| crystal | space group | system | theory | remark | result | experiment |
|---|---|---|---|---|---|---|
| WMo2Ge6 | Fmmm | (001) surface, 14.0 Å film | MS1 | - | E_vac − EF 4.21 eV | - |
| Al5NAs4 | #8 | (010) slab, 3.8 Å thick film | HSE06 | - | theoretical lowest direct band-gap energy E_dir 2.828 eV | - |
| Ba2Nb5O9 | #123 | Cs on the Ba site (CsBa), substituted fraction x = 1/4 | optB88-vdW | - | DOS near EF (about ±0.4 eV) 0.217 states/eV per atom | - |
| wurtzite CdTe | P63mc | Co substituting for Cd, 1 in 18 | PBEsol0 | doubtful: the step to a band edge, which was taken from another method's bands, may not hold here | theoretical maximum bandgap in the neighbourhood of the Fermi energy 2.079 eV; theoretical electronic gap between occupied and empty levels 2.079 eV | CdTe (wurtzite, P63mc): band gap 1.53 eV (nanostructure, micro-photoluminescence) |
| LiMgCl2Br | P21/m | (001) surface, 9.0 Å film | PBEsol | - | electron affinity 3.06 eV | - |
| PrNiON | #47 | - | PBEsol+DMFT | - | highest long-lived on-site d-electron moment in the paramagnetic (PM) phase 0.167 Bohr magnetons; maximum equal-time d-shell moment 1.060 Bohr magnetons; ratio of the quasiparticle effective mass to the band mass 1.289 | - |
| RbNaMg2P2 | #99 | neutral vacancy on the Rb sublattice (VRb), 24 atoms per supercell | PBEsol | doubtful | total spin moment per cell 0.407 Bohr magnetons; largest atomic spin magnetic moment 0.044 Bohr magnetons | - |
| MgTi4N5 | #71 | (010) slab, 4.2 Å thick film | HSE06 | doubtful: it includes the strain energy of another functional's geometry | surface energy γ 1.34 J m⁻² | - |